Simulation summary

HSE06 predicts that kyanite (Al2SiO5) [No. 2] has a calculated minimum direct band gap of 7.82 eV. In the lab, it shows a band gap of 9.4 eV (kyanite, 300 K, normal-incidence specular reflectance). r2SCAN+U gives Cd2V2O7 (cadmium pyrovanadate) [No. 109] a mass density of 5.80 g/cm³ and an E_compound − E_competing phases of 60 meV/atom. PBEsol gives ilmenite-type cadmium titanate a mean atomic volume of 11.7 Å^3/atom. Experiment gives it a volume of 11.85 Å³/atom (diffraction). r2SCAN+rVV10 predicts that Ba3PbO5 (barium lead oxide) [No. 130] has a mean atomic volume of 19.2 Å^3/atom. HSE06 predicts that MgGeS3O12 [No. 161] has a calculated minimum direct band gap of 4.85 eV. r2SCAN+rVV10 gives NaCu2Sn [R-3m] a net spin moment of 0.00 Bohr magnetons per atom. r²SCAN predicts that BaCoN (barium cobalt nitride) [No. 62] has a net spin moment of 0.00 Bohr magnetons per atom. HSE06 predicts that Sr4GeSi3O16H8 [No. 5] has a HSE06 Fermi surface complexity factor for electrons of 1, a HSE06 electron effective mass along the lightest direction of 0.47 m0, a me* (HSE06, heaviest direction) of 0.51 m0, a minimum vertical separation between the two lowest conduction bands near the CBM (HSE06) of 1.69 eV, an assured electron complexity factor (HSE06) of 1 and an assured electron DOS mass mde calculated with the HSE06 hybrid functional of 0.48 m0. r²SCAN gives AlNb4N5 (aluminum niobium nitride) [No. 194] a calculated electronic band gap of 0.00 eV. r²SCAN predicts that Mg11Zn4InS16 (magnesium zinc indium sulfide) [No. 139] has a net spin moment of 0.00 Bohr magnetons per atom. r2SCAN+rVV10 gives the (1 0 1) facet of Li3Al3Sb4 (lithium aluminum antimonide) [No. 111] (remark: may be polar) a surface energy γ of 0.63 J/m². r²SCAN gives the Li-Ir-Pt-Ga compound Li4IrPtGa2 [No. 160] a formation energy of -0.57 eV atom⁻¹. r²SCAN gives the (1 0 9) facet of Ta-Co-Au compound Ta4Co3Au2 [No. 139] a work function φ of 4.79 eV. G0W0 with the Bethe-Salpeter equation (from r2SCAN) gives HfMgRb2O2F4 [No. 123] (remark: estimated for the indirect exciton, with the direct one at 5.57 eV) a calculated optical bandgap at the G0W0/BSE level of 4.93 eV. r²SCAN predicts that Ti2Be4Sr9BaN12 [No. 11] has an elongation of the Wulff shape of 1.01, a flatness of the Wulff polyhedron of 1.33, a fraction of the Wulff shape covered by the predominant {hkl} family of 39 %, an area-weighted mean surface energy from the Wulff construction of 0.76 J/m², an E_f of a 5 nm nanoparticle of -1.033 eV atom⁻¹ and an equilibrium morphology sphericity of 0.85. r²SCAN gives Nb2FeB2 (niobium iron boride) [No. 127] a mass density of 7.65 g/cm³, an E_compound − E_competing phases of 19 meV/atom, a cohesive energy of 6.64 eV atom⁻¹ and a total density of states (TDOS) at EF of 0.32 per eV per atom. r²SCAN gives the (2 1 0) facet of ScRhTe (scandium rhodium telluride) [No. 216] a surface energy γ of 1.21 J/m². r²SCAN gives the (111) surface of NdB3C3 [Pm-3n] (another cut) (remark: may be polar) a surface energy γ of 1.03 J/m². HSEsol gives Sr4Li2KSi2Cl3 [No. 166] a calculated electronic band gap of 0.65 eV. r²SCAN gives MgRhTl [Pmma] a mean atomic volume of 20.6 Å^3/atom. r²SCAN predicts that Cs2Ta3ReO12 (cesium tantalum rhenium oxide) [No. 212] has a K0 of 124 GPa. r2SCAN+rVV10 predicts that IrInRb2Te2S2 [No. 166] has a mean atomic volume of 27.2 Å^3/atom. r2SCAN+rVV10 predicts that the (0 1 0) facet of Hg2Ba2NaCsSe2S2F2 [No. 12] has a surface energy γ of 0.38 J/m². r2SCAN+rVV10 gives Hg4GeS6 [No. 9] a net spin moment of 0.00 Bohr magnetons per atom. r²SCAN gives a neutral N vacancy in MgScZrN3 [P3112] (N-rich) an energy of formation of 3.48 eV. r²SCAN gives Nb4WReB4 (niobium tungsten rhenium boride) [No. 83] a formation energy of -0.71 eV atom⁻¹. r²SCAN predicts that the (1 0 0) facet of YIrB2 (yttrium iridium boride) [No. 38] has a surface energy γ of 1.66 J/m². r2SCAN+rVV10 predicts that the (101) surface of Bi2In4S9 [P21/m] has an IP of 5.41 eV. r²SCAN predicts that the (10-10) facet of La-Gd compound LaGd [No. 194] has a surface energy γ of 0.80 J/m². r2SCAN+U predicts that MnHfO3 (manganese hafnium oxide) [No. 148] has a maximum local magnetic moment of 4.23 μ_B, a magnetic polarization J of 0.00 T and a FM stabilisation energy against the most favourable competing order of -12 meV per magnetic atom. r²SCAN predicts that SrAl2C2 (strontium aluminum carbide) [No. 194] has a mean atomic volume of 14.1 Å^3/atom. a learned potential, on a structure that the potential relaxed and DFT didn't predicts that RuSrLiNaSi [No. 129] has a mean atomic volume of the structure optimised with a machine-learned potential and not with DFT of 25.47 Å^3/atom, a MLIP formation energy (MLIP-relaxed structure, no DFT relaxation) of -0.290 eV atom⁻¹ and a MLIP energy above competing phases (MLIP-relaxed structure, no DFT relaxation) of 44 meV/atom.